r2SCAN predicts that ordered Hg$_{0.5}$Zn$_{0.5}$S (Cm) (-0.8% (001) biaxial strain) has a longest distance from Hg to its first shell of neighbours of 2.572 Å and a strain normal to the (001) plane of 0.919 %.
PBE+D3(BJ) gives BaCaLuAsO$_6$ (P4$_2$/mmc) (remark: doubtful: it includes the strain energy of another functional's geometry) an energy of formation of -2.6 eV/atom.
PBE gives aluminium antimonide (Pa$\bar{3}$) (remark: doubtful: the gap is so narrow that the bands may be crossed or inverted) a calculated smallest direct gap of 0.028 eV. As measured, AlSb (cubic) has a smallest direct gap of 2.3 eV (4.2 K, at the Γ point).
PBEsol gives Si$_5$C$_7$ (Cm) (-1% (010) biaxial strain) a volume of 10 Å³/atom.
SevenNet-0 (machine-learned potential) gives YInN$_2$ (C2/m) an energy of formation of -0.8 eV/atom.
SevenNet-l3i5 (machine-learned potential) gives Ta$_2$CuNiAl$_8$ (P4/mmm) a bulk modulus of 119 GPa.
PBE predicts that HgZnSeTe (R3m) has a volume of 30 Å³/atom.
LDA gives W2Mo2Se7Te (Cm) (+1.5% biaxial strain in the (100) plane, other dimensions held) a calculated band gap of 0.7 eV.
r2SCAN gives Cd2TeS (P4/mmm) a bulk modulus of 65 GPa.
PBE+D3(BJ) gives ordered InSe$_{0.75}$S$_{0.25}$ (P3m1) (+0.5% uniaxial strain parallel to [1$\bar{1}$00]) a mean electron mass of 0.08 m_e.
PBEsol predicts that iron monoboride (Pnma) (+2% (010) biaxial strain) has a volume of 8 Å³/atom. Measurements on unstrained FeB (Pnma) find a volume of 8.23 Å³/atom (300 K, diffraction).
PET-MAD-S 1.6 (machine-learned potential) predicts that Sc$_4$In$_3$YN$_8$ (Pm) (-1.6% (001) biaxial strain) has a volume of 12 Å³/atom.
PBE predicts that CaZn$_2$N$_2$ (P$\bar{3}$m1) (in the unit cell of SrZn$_2$N$_2$) has a mean distance to the nearest neighbour of 2.250 Å and a mean distance from the Ca site to its 6 nearest neighbours of 2.641 Å.
RPBE gives ordered In$_{0.25}$Ga$_{0.75}$Sb (P$\bar{4}$3m) (-2.25% (111) biaxial strain) an energy relative to the unstrained cell of 9.912 meV/atom and a mean in-plane stress, positive in tension of -2.223 GPa.
PBE+D4 gives InBSb$_2$ (P$\bar{4}$m2) (+1% (100) biaxial strain) a density of states within about 0.2 eV of the Fermi level of 0.135 states/eV per atom, an energy relative to the unstrained cell of 1.833 meV/atom and a mean in-plane stress, positive in tension of 1.020 GPa.
PBEsol predicts that Cu2SnGeO4 (P-3m1) (remark: doubtful: it includes the strain energy of another functional's geometry) has an energy of formation of -0.8 eV/atom.
PBE+D3(BJ) gives W3MoSe6Te2 (P3m1) (+1.5% biaxial strain in the (0001) plane) a strain normal to the (0001) plane of -0.607 %.
WC gives ordered RuGe$_{0.5}$Si$_{0.5}$ (Pmn2$_1$) a density of states within about 0.2 eV of the Fermi level of 0.754 states/eV per atom.
LDA gives ordered Sc$_{0.5}$Ga$_{0.5}$N (R$\bar{3}$m) a calculated band gap of 1.4 eV.
HSE06@PBE gives Sn3Si2GeO12 (P2) (at 10 GPa) a calculated smallest direct gap of 3.715 eV.
PBE+D3(BJ) predicts that 1T-nickel ditelluride (P$\bar{3}$m1) ((10$\bar{1}$0)-plane biaxial strain: +1.5%, cell clamped out of plane) has a calculated band gap of 0.0 eV. Measurements on unstrained NiTe2 (P-3m1) find a band gap of 0 eV (a metal, no gap).
PBEsol gives RuFeCTe (Pmn2$_1$) (remark: not the ground state) a net moment of 0.3 μB/atom.
PBEsol predicts that ordered Ga$_{1.5}$Al$_{0.5}$O$_3$ (Cm) (-0.8% (001) biaxial strain) has a mean electron mass of 0.28 m_e.
LDA gives ordered NbS$_{0.5}$Se$_{1.5}$ (P$\bar{6}$m2) (+1.5% (0001) biaxial strain) (remark: doubtful) a density of states within about 0.4 eV of the Fermi level of 0.720 states/eV per atom.
PBE gives KAlF4 (I-4m2) a static permittivity of 6.
PBEsol predicts that manganese gallium nitride (Pm$\bar{3}$m) has a lattice constant a of 3.726 Å, a density of 7.981 g/cm³ and a mean distance to the nearest neighbour of 2.017 Å. In the lab, Mn3GaN (Pm-3m) shows a = 3.903 Å (perovskite type, powder, 293 K).
PBE gives TaNb6N7 (R-3m) a lattice constant a of 3.128 Å, a lattice constant c of 53.57 Å, a density of 9.180 g/cm³ and a mean distance to the nearest neighbour of 2.203 Å.
rVV10 predicts that Sn$_4$SiC$_3$ (Pmm2) (pressure: 1.5 GPa) has a density of states within about 0.2 eV of the Fermi level of 0.353 states/eV per atom.
r2SCAN gives Pb4SnS3Se2 (I4mm) a lattice constant a of 4.263 Å, a lattice constant c of 30.29 Å, a density of 7.249 g/cm³, a mean distance to the nearest neighbour of 2.892 Å, a shortest distance from Sn to its first shell of neighbours of 2.738 Å and a longest distance from Sn to its first shell of neighbours of 3.263 Å.
HSE06@PBE gives AlGa$_2$P$_3$ (I$\bar{4}$m2) a calculated band gap of 2.3 eV.
PET-OMAD-S+D3(BJ) (machine-learned potential) predicts that RbMg$_2$AsSe (I$\bar{4}$m2) (-1% (001) biaxial strain) has an energy relative to the unstrained cell of 1.515 meV/atom and a mean in-plane stress, positive in tension of -0.794 GPa.
MACE-MPA-0 (machine-learned potential) predicts that EuMnO$_2$ (R$\bar{3}$m) (+1% (0001) biaxial strain) (remark: not the ground state) has a volume of 14 Å³/atom.